{"compound": "α-titanium nitride bromide", "space_group": "Pmmn", "method": "r2SCAN", "computed electronic band gap [eV]": 0.9}
{"compound": "AlCuGeTe4", "space_group": "I-4", "method": "HSE06", "computed direct gap E_g^dir [eV]": 1.33}
{"compound": "CuNa2As", "space_group": "Cmcm", "method": "r2SCAN", "computed Kane energy E_P of the lowest direct interband transition [eV]": 0.65}
{"compound": "CaTl2O4", "space_group": "Cmcm", "method": "r2SCAN", "atomic volume [Å3/atom]": 14, "experimental value": "volume = 13.72 Å³/atom (diffraction)"}